{"compound": "W2Mo2SSe7", "space_group": "Pm", "method": "DFT-r2SCAN", "theoretical band gap [eV]": 0.88}
{"compound": "CuPd2Sb", "space_group": "P-6m2, no. 187", "method": "DFT-PBEsol", "volume [Å³ per atom]": 17.8}
{"compound": "KSbF6", "space_group": "P42/mcm", "system": "at 2.5 GPa", "method": "WC", "mean electron effective mass [electron masses]": 1.05}
{"compound": "hexagonal copper monoselenide", "method": "DFT-r2SCAN", "volume [Å³ per atom]": 19.9, "lab value": "volume = 19.31 Å³/atom (diffraction)"}